Computed values

Formula; Space group; Case; Theory; Result; experiment
orthorhombic Sr₃Zr₂SnO₉; Cmmm; -; DFT (r2SCAN); cell volume per atom 14.0 Å^3/atom; -
tetragonal La₂AuAgAl₆; P4mm; -; vdW-DF-cx; cell volume per atom 20.9 Å^3/atom; -
cubic ordered BaZr₀.₅Ti₀.₅O₃; Fm3̄m; substitutional N on the O site, on 1 of 24 sublattice sites; DFT (r2SCAN); ΔE_sub 5.67 eV; -
α-GeSe; Pnma; sheet, 1 layer; DFT (LDA); calculated E_gap 0.82 eV; GeSe (Pnma): band gap = 1.26 eV (nanostructure, 4 layers, diffuse reflectance)
tetragonal TaRuCo₂; P4/mmm; -; DFT-PBEsol; density of states N(E) averaged over approximately EF ± 0.4 eV 1.065 states/eV per atom; -
trigonal MgCuZnO₃; P3m1; (112̄0) facet, thickness t = 9.6 Å; DFT (r2SCAN); "density of states N(E) averaged over approximately EF ± 0.2 eV 0.217 states/eV per atom; spin polarization near the Fermi level -94.88 %; maximum local spin moment 0.630 μ_B"; -
trigonal Te; P3121; (0001) surface, 8.0 Å film; RPBE+D3; work function Φ 4.64 eV; Te (P3121): work function = 4.73 eV (thermal work function)
rhombohedral Pb₃CdS₄; R3̄m; (112̄0) facet, thickness t = 10.2 Å; DFT-PBEsol; CBM depth below vacuum 4.11 eV; -
rhombohedral ordered Mg₀.₅Zn₀.₅O; R3m; substitutional P on the O site (next to 3 Mg and 1 Zn), biaxially strained by +3% in the (0001) plane ({111} in cubic notation), substituted fraction 1/14; DFT-PBE; "total magnetic moment per cell 1 μ_B; maximum local spin moment 0.302 μ_B"; -
hexagonal Sn₂GeSi₃C₆; P6̄2m; -; rVV10; "ρ 3.769 g/cm³; ⟨dNN⟩ 1.886 Å; unit-cell edge length a 5.755 Å; unit cell dimension c 7.164 Å; Ge–neighbour distance averaged over the 3 closest atoms 1.793 Å; Sn–neighbour distance averaged over the 3 closest atoms 1.984 Å"; -
wurtzite AlN; P63mc; (11-20) surface, 4.7 Å film; MEAM (force field); surface formation energy 1.80 J m⁻²; -
CuGa2SiN4; P-6m2; (11-20) surface, 4.8 Å film; DFT-PBEsol; calculated E_gap 0.00 eV; -